We ran PBEsol+DMFT at 600 K with a fixed double counting, paramagnetic on tetragonal Mn4Na3Sb4 [P4mm] (double counting: fixed, kelvin: 600) and found that its band gap of the paramagnetic state from DMFT is 0.0 eV, its largest screened local moment along one axis from paramagnetic DMFT is 3.8 μ_B and its largest unscreened (instantaneous) local moment along one axis within DMFT is 3.94 μ_B.
We ran r²SCAN+rVV10 on monoclinic Fe2Mn3Cd2S8 [Cm] and found that its mass per unit volume is 3.83 g cm⁻³, its ΔE vs. competing phases is 65 meV/atom and its cohesive energy E_c is 3.94 eV per atom.
When K2LiSb [Cmcm] is calculated with hybrid DFT (HSE06), the net spin moment is 0.00 μ_B/atom.
When tetragonal MnMgSe2 [I-42d] is calculated with r²SCAN+rVV10, the formation energy from the elements is -1.17 eV per atom.
When tetragonal MnRb2BrCl4 [P4/mmm] is calculated with r²SCAN+U+rVV10, the V/N is 31.4 Å³/atom.
We ran DFT (r2SCAN) on layered LiCoO2 [R-3m] and found that its mass per unit volume is 5.12 g cm⁻³, its ΔE vs. competing phases is -56 meV/atom and its cohesive energy E_c is 4.75 eV per atom. Measurements on LiCoO2 (R-3m) find a density of 5.06 g/cm³ (α-NaFeO2 type, theoretical density of the crystal).
When Ga4NbO8 [C2/m] is calculated with a test of r²SCAN's magnetic order (no splitting calculated), the HSE06 mean altermagnetic band splitting is 0.000 eV.
When hexagonal ScHBr2 [P6_3/mmc] is calculated with r²SCAN+rVV10, the formation energy from the elements is -1.53 eV per atom.
When tetragonal ZnLi2SiS4 [I-4] (gap: HSE06, wavelength: 1030, thickness: 500) is calculated with r²SCAN+rVV10 with independent particles and HSE06's gap, at long wavelengths, the long-wavelength refractive index (IPA) is 2.12 and the Δn(ω→0) in the IPA is 0.013.
We ran r²SCAN+U on orthorhombic FeLi2BO4 [I2_12_12_1] and found that its calculated lowest direct bandgap is 2.31 eV.
We ran DFT (r2SCAN) on monoclinic Cu2GeO4 [C2/m] and found that its formation energy from the elements is -1.10 eV per atom.
We ran DFT (r2SCAN) on orthorhombic TaTl3S4 [Pmn2_1] and found that its mass per unit volume is 5.84 g cm⁻³, its ΔE vs. competing phases is 47 meV/atom and its cohesive energy E_c is 4.02 eV per atom.
We ran hybrid DFT (HSE06) on NaMg(SO4)F [C2/c] and found that its calculated lowest direct bandgap is 7.88 eV.
When monoclinic NbLiN2 [P2/c] is calculated with r²SCAN+rVV10, the V/N is 10.4 Å³/atom.
We ran DFT (r2SCAN) on hexagonal BiPb4V3Cs [P6/mmm] and found that its net spin moment is 0.00 μ_B/atom.
We ran DFT-LDA on cubic BiPd2Y [Fm-3m] (compare: mixture) and found that its LDA equilibrium volume is 19.36 Å³/atom and its energy of formation ΔE_f (DFT-LDA) is -0.767 eV per atom.
We ran PET-MAD corrected by r²SCAN on BaLa2PtO5 [P4/mbm] and found that its linear thermal expansivity α averaged over 300–1200 K in molecular dynamics with a DFT-corrected ML force field is 13.8 ppm/°C, its unsigned secant linear expansion coefficient α from 300 K to 1200 K is 13.8 ppm/°C and its difference between the largest and smallest axial thermal expansion coefficients over 300–1200 K from molecular dynamics with a DFT-corrected potential is 9.9 ppm/°C.
When MnV2O5 [C2/c] (element: Mn) is calculated with PBEsol+U+V, the average linear-response Hubbard U is 7.48 eV, the average intersite interaction V with the ligands from linear-response theory is 1.07 eV and the d-orbital contribution to the valence band maximum from PBEsol+U+V is 31 %.
We ran r²SCAN+rVV10 on rhombohedral InAuS2 [R-3m] and found that its mass per unit volume is 6.67 g cm⁻³ and its cohesive energy E_c is 3.66 eV per atom.
When trigonal CsZn2BO3F2 [P321] is calculated with r²SCAN+rVV10, the mass per unit volume is 3.88 g cm⁻³ and the cohesive energy E_c is 4.69 eV per atom.
When trigonal Zr2NH [P3m1] is calculated with DFT (PBE), the formation energy from the elements is -1.16 eV per atom.
We ran hybrid DFT (HSE06) on tetragonal CuCs2O2 [I4/mmm] and found that its max. atomic moment is 0.47 μ_B, its μ_0M_s is 0.00 T and its lowest energy among non-FM spin configurations, referenced to FM is -1 meV per magnetic atom.
When PbCl2·2H2O [P1] (no spin) is calculated with r²SCAN+rVV10, the mass per unit volume is 3.56 g cm⁻³ and the cohesive energy E_c is 3.48 eV per atom.
When monoclinic Sn4PdNa2Cs2 [C2/c] is calculated with DFT (PBE), the formation energy from the elements is -0.31 eV per atom.
We ran DFT (PBE) on hexagonal Be2Hf [P6/mmm] and found that its mass per unit volume is 8.29 g cm⁻³, its ΔE vs. competing phases is 12 meV/atom, its cohesive energy E_c is 4.79 eV per atom and its density of states at the Fermi level is 0.54 per eV per atom. As measured, Be2Hf (P6/mmm) has a density of 8.322 g/cm³ (X-ray density).
We ran DFT (r2SCAN) on monoclinic CoFe2MnB4 [Pm] and found that its max. atomic moment is 2.36 μ_B, its μ_0M_s is 0.00 T, its abs(P(E_F)) is 0.0 % and its lowest energy among non-FM spin configurations, referenced to FM is -31.5 meV per magnetic atom.
When Cd3GaSb3 [Pca21] is calculated with r²SCAN+rVV10, the V/N is 28.1 Å³/atom.
We ran DFT (r2SCAN) on Ca3Mn2FeGe3 [Cmme] and found that its mass per unit volume is 4.42 g cm⁻³, its ΔE vs. competing phases is 57 meV/atom and its cohesive energy E_c is 3.75 eV per atom.
When triclinic MoNaS2 [P-1] (gap: HSE06, wavelength: 589, thickness: 500) is calculated with DFT (r2SCAN), the calculated Kane energy at the minimum direct band gap is 0.23 eV.
When tetragonal ZnLiPS4 [I-4] is calculated with hybrid DFT (HSE06), the calculated band gap E_g is 3.80 eV. When it is measured, the optical gap is 3.38 eV (at an unstated temperature).
We ran r²SCAN+rVV10 on tetragonal AuAgBr2 [P-42m] and found that its formation energy from the elements is -0.25 eV per atom.
When Cr2AlB2 [Cmmm] is calculated with DFT (PBE), the formation energy from the elements is -0.47 eV per atom.